Crystal  Space group  System  experiment  Method  Remark  Result
WSiC2  No. 6  -  -  SevenNet-l3i5 (machine-learned potential)  without LO-TO splitting  maximum zone-center phonon frequency (no LO-TO splitting) 903 cm-1
ZrSi2  Cmcm  +3.6% biaxial strain in the (001) plane, other dimensions held  -  PET-OMAD-S (machine-learned potential)  -  strain energy per atom 33.54 meV per atom; half-trace of the in-plane stress tensor (compression negative) 8.532 GPa
GaAlNBi  Pmm2  -  -  rSCAN  -  mean Fermi speed 7.751 10⁵ m/s
SnGe3S2Se2  No. 6  +2.4% [010] uniaxial strain, lateral dimensions fixed  -  rev-vdW-DF2  doubtful  effective mass of electrons 0.30 m_e
KFeSe2  No. 15  -3% isotropic strain within the (001) plane  -  PBE  not the ground state  unit cell dimension a 7.117 angstrom; lattice parameter b 11.34 angstrom; c 5.671 angstrom; ρ_calc 3.967 g/cm³; average nearest-neighbor distance ⟨d_NN⟩ 2.597 angstrom; shortest center-to-vertex distance in the K coordination polyhedron 3.403 angstrom
Sr3Mn2P2As2  No. 15  -  -  PBE  -  formation energy per atom -0.78 eV per atom
Cr5Fe3O14  P31m  -  -  PBE+U  -  largest single-site spin moment (m_max) 3.770 Bohr magnetons
H2NbBiO6  R-3  -  -  PBEsol  doubtful: it includes the strain energy of another functional's geometry  formation energy per atom -1.38 eV per atom
LiCuTi4S8  No. 216  +2% [111] uniaxial strain, lateral dimensions fixed  -  r2SCAN  -  strain energy per atom 3.058 meV per atom; uniaxial tensile stress (negative in compression) 2.668 GPa
In5P2As3  R3m  -  -  GFN1-xTB (tight binding)  -  cell volume per atom 27.4 Å³/atom
HfSiC2  No. 186  -  -  SevenNet-0 (machine-learned potential)  -  lowest zone-center optical phonon frequency (negative if imaginary) 53.35 cm-1
WTi2VSi4  No. 25  -1.5% isotropic strain within the (001) plane  -  PBEsol  -  calculated energy gap 0.00 eV
GaBSb2  R3m  -  -  PBE  -  ρ_calc 5.619 g/cm³; average nearest-neighbor distance ⟨d_NN⟩ 2.403 angstrom; unit cell dimension a 4.050 angstrom; c 20.22 angstrom; mean distance between the Sb site and its first-shell neighbors 2.457 angstrom
B12GeC2  No. 8  -1.2% axial strain in the [001] direction  -  rev-vdW-DF2  doubtful  direction-averaged hole mass m_h (harmonic mean) 0.728 m_e
Co  Fm-3m  -  volume = 11.13 Å³/atom (291 K, diffraction)  PBE  doubtful  cell volume per atom 10.3 Å³/atom
MgTiO3  Pm-3m  -  -  WC  doubtful  direction-averaged hole mass m_h (harmonic mean) 1.405 m_e
TeMoO6  No. 99  -  -  PBEsol  -  effective mass of electrons 0.34 m_e
NaF2  -  sheet  -  HSE06  doubtful: this k-mesh is coarse for a metal  work function Φ 6.81 eV
Al4P3As  No. 38  -  -  GFN1-xTB (tight binding)  -  bulk modulus B_0 70 GPa
HfTiMo2Si4  No. 6  -  -  LDA  doubtful  density of states within about 0.2 eV of the Fermi energy 0.348 states/eV per atom
Al2PAs  No. 160  +1% isotropic strain within the (0001) plane  -  r2SCAN  -  strain energy per atom 2.452 meV per atom; half-trace of the in-plane stress tensor (compression negative) 1.822 GPa
Pd4VSi  No. 59  -  -  PBE  not the ground state  cell volume per atom 14.7 Å³/atom
In3NAs2  Imm2  -  -  PBEsol  -  formation energy per atom -0.04 eV per atom
CdZnS2  P3m1  -  -  CHGNet 0.3.0 (machine-learned potential)  -  cell volume per atom 23.2 Å³/atom
NiAl3  R-3m  +1.5% uniaxial strain along [0001], other dimensions held  -  PBE  -  density of states within about 0.2 eV of the Fermi energy 0.339 states/eV per atom; mean Fermi speed 6.589 10⁵ m/s; strain energy per atom 1.999 meV per atom; uniaxial tensile stress (negative in compression) 2.930 GPa
LiHP2O6  No. 155  -  -  PBE+D3(BJ)  -  effective mass of electrons 0.39 m_e
NbW2MoS5Te3  Pm  -1% biaxial strain in the (001) plane  -  r²SCAN+D3(BJ)  -  density of states within about 0.4 eV of the Fermi energy 0.347 states/eV per atom; strain energy per atom 2.877 meV per atom; half-trace of the in-plane stress tensor (compression negative) -1.842 GPa
InP  No. 166  -  InP (F-43m): band gap = 1.42 eV  HSE06@PBE  -  calculated energy gap 1.09 eV
TiAlO3  No. 161  -  -  MACE-MPA-0 (machine-learned potential)  -  single-crystal elastic constant C44 74.78 GPa; Voigt-Reuss-Hill Poisson ratio ν_VRH 0.319; polycrystalline longitudinal sound velocity 8.487 km/s; transverse wave speed c_T in a polycrystalline solid 4.375 km/s; Debye temperature from elastic constants 685.7 K
Ge2Si  No. 156  -  -  Tersoff (force field)  -  cell volume per atom 21.7 Å³/atom
CuFe5Se6  No. 164  -3% axial strain in the [11-20] direction  -  PBEsol  -  average nearest-neighbor distance ⟨d_NN⟩ 2.426 angstrom
WNi  No. 166  -  -  SevenNet-l3i5 (machine-learned potential)  -  cell volume per atom 13.8 Å³/atom